{"formula": "yttrium tantalate (YTaO4)", "sg": "P-4m2", "expt.": "YTaO4 (P2/c): volume = 12.22 Å³/atom (diffraction)", "xc": "PBE", "cell volume per atom [A^3/atom]": 12}
{"formula": "ordered SnS0.5Se0.5", "sg": "R-3m", "xc": "PBEsol", "cell volume per atom [A^3/atom]": 25}
{"formula": "indium gallium phosphide InGa2P3", "sg": "I-4m2", "case": "uniaxially strained by -2.4% along [100]", "xc": "MACE-MPA-0 (machine-learned potential)", "cell volume per atom [A^3/atom]": 23}
{"formula": "palladium (Pd)", "sg": "Cmcm", "expt.": "Pd (Fm-3m): volume = 14.75 Å³/atom (diffraction)", "xc": "vdW-DF2", "cell volume per atom [A^3/atom]": 18}
{"formula": "CoCu3Al3", "sg": "Imm2", "case": "+1.5% biaxial strain in the (100) plane", "xc": "PBEsol", "cell volume per atom [A^3/atom]": 13}
{"formula": "Tb2VB4", "sg": "Ibam", "xc": "PBE", "cell volume per atom [A^3/atom]": 16}
{"formula": "titanium niobium nitride Ti6NbN7", "sg": "R-3m", "case": "uniaxially strained by -2.25% along [0001]", "xc": "PET-MAD-S 1.6 (machine-learned potential)", "cell volume per atom [A^3/atom]": 10}
{"formula": "rubidium lanthanum titanium oxide RbLaTiO4", "sg": "I4mm", "xc": "MACE-MPA-0 (machine-learned potential)", "cell volume per atom [A^3/atom]": 17}